trigonal CuGeSb₂Te₅ in #156 by r2SCAN meta-GGA → calculated VBM–CBM gap 0.0 eV
Bi2RuFeO6 in C2/m, at 1.5 GPa by DFT-LDA → calculated VBM–CBM gap 0.0 eV
rhombohedral TlBiS₂ in #166 by PBE0@PBE → calculated VBM–CBM gap 1.5 eV [experiment: band gap 0.4 eV]
rhombohedral Cs₄PbCl₆ in #167, biaxial ε∥ = -0.8%, (11-20) plane by GGA-PBEsol → calculated VBM–CBM gap 4.2 eV [experiment: unstrained Cs4PbCl6 (R-3c): optical gap 4.17 eV (polycrystal, optical absorption)]
tetragonal Li₂PbNAs in #123, biaxial ε∥ = +1%, (001) plane by GGA-PBE → calculated VBM–CBM gap 0.0 eV
orthorhombic ordered Hf₀.₅Ti₀.₅O₂ in #31 by GGA-PBE → calculated VBM–CBM gap 2.1 eV [experiment: Hf0.5Ti0.5O2 (orthorhombic, Pbcn): optical gap 3.42 eV (film, as deposited, indirect allowed transition, XPS Hf:Ti 0.48:0.52, optical absorption)]
tetragonal Zr₂HfO₆ in #139, 4.5 GPa by GGA-PBEsol → calculated VBM–CBM gap 3.5 eV
tetragonal Al₂Cu in #139, -1% [100] uniaxial strain by GGA-PBEsol → calculated VBM–CBM gap 0.0 eV [experiment: unstrained Al2Cu (Al2Cu type, I4/mcm): band gap 0 eV (a metal, no gap)]